Q: What does evGW0 give for Bi4As2S3 (P-3m1)?
A: The computed energy gap is 0.92 eV.

Q: What does r²SCAN give for Sc3BC3 (P4/mmm)?
A: The computed energy gap is 0.00 eV.

Task: estimate the PBEsol result for Nb2Hf2C3 (R-3m).
Answer: computed energy gap 0.00 eV

Task: estimate the HSE06 result for Zn(NO3)2 (Pa-3).
Answer: computed energy gap 5.52 eV

Q: What does r²SCAN give for Ba3NF3 (P2_1/m)?
A: The computed energy gap is 1.55 eV.

Q: What does HSE06 give for Sn3WO6 (C2/c)?
A: The computed energy gap is 2.46 eV.

Task: estimate the r²SCAN result for TiHf3Sr4O12 (P-1).
Answer: computed energy gap 3.19 eV

Q: What does HSE06 give for CuGdS2 (P2_1/c)?
A: The computed energy gap is 2.19 eV.

Task: estimate the HSE06 result for MgP2 (Pna21).
Answer: computed energy gap 2.05 eV

Task: estimate the HSE06+D3 result for Ti2NdNaO6 (Pmn2_1) (remark: 4f levels left out).
Answer: computed energy gap 3.89 eV

Q: What does HSE06 give for PbAuO2 (P-1)?
A: The computed energy gap is 1.12 eV.

Q: What does r²SCAN+rVV10 give for TaZrC2 (R-3m)?
A: The computed energy gap is 0.00 eV.

Q: What does HSE06 give for FeSnB2O6 (R-3)?
A: The computed energy gap is 3.09 eV.

Q: What does HSE06 give for orthorhombic TiLa2O5?
A: The computed energy gap is 5.12 eV.

Task: estimate the GW (G₀W₀@r²SCAN) result for Al2SrO4 (P6_3) (start: r²SCAN).
Answer: computed energy gap 7.19 eV
In the lab, Al2SrO4 (P21) shows a band gap of 6.5 eV.

Q: What does r²SCAN give for Mo6AgS8 (R-3)?
A: The computed energy gap is 0.00 eV.
Experimentally, Mo6AgS8 (R-3) has a band gap of 0 eV (Chevrel, a metal, no gap).